Simulation summary

When monoclinic MoRu6 [C2/m] (-1.6% biaxial strain in the (001) plane) is calculated with r²SCAN, the volume is 13.7 Å³/atom.
We ran optB88-vdW on rock-salt GaTe [Fm-3m] (at 6 GPa) and found that its volume is 23.6 Å³/atom. Experiment gives GaTe (C2/m) at ambient pressure a volume of 29.94 Å³/atom (diffraction).
We ran HSE06+D3 on monoclinic C20H14S2 [P2_1/c] (at 4 GPa) and found that its volume is 8.4 Å³/atom. Measurements on C20H14S2 (P21/c) at ambient pressure find a volume of 10.11 Å³/atom (93 K, diffraction).
When trigonal Pt2NiCuAl6 [P3m1] is calculated with r²SCAN, the volume is 15.1 Å³/atom.
When monoclinic CoNiCu4Al4 [Cm] (+1% uniaxial strain along [001]) is calculated with r²SCAN, the volume is 13.0 Å³/atom.
We ran PET-OMat-S (machine-learned potential) on rhombohedral La2FeNiO6 [R-3] and found that its volume is 12.1 Å³/atom.
When tetragonal Nb3Ta5 [P4/mmm] is calculated with r²SCAN, the volume is 18.0 Å³/atom.
When monoclinic FePtPdNi [P2/m] is calculated with EAM (force field), the volume is 12.8 Å³/atom.